Calculated properties

According to GW (G₀W₀@r2SCAN), monoclinic CsSbO2 in C2/c has a calculated band gap of 4.37 eV.

According to DFT-HSE06, rhombohedral Rb3Cu3Sb2 in R-3m (NSP calculation) has a calculated band gap of 1.88 eV.

According to DFT-HSE06, RbOCN in P4/mmm has a calculated band gap of 5.56 eV.

At the optB86b-vdW level, monoclinic YSbO2I2 in Cm shows a calculated band gap of 1.78 eV.

At the an optimally tuned hybrid with spin-orbit coupling level, tetragonal Hg2GeSe4 in I-4 shows a calculated band gap of 1.21 eV. Measurements on it find a band gap of 1.17 eV (powder, UV-vis diffuse reflectance).

At the DFT-HSE06 level, M'-yttrium orthotantalate in P2/c shows a calculated band gap of 5.76 eV. Measurements on it find an optical gap of 5.1 eV (at an unstated temperature, from absorption and luminescence, on a powder).

At the DFT-HSE06 level, Si6B2As4O21 in P3 shows a calculated band gap of 6.07 eV.

According to DFT-HSE06, CsInS2 in C2/c has a calculated band gap of 3.51 eV.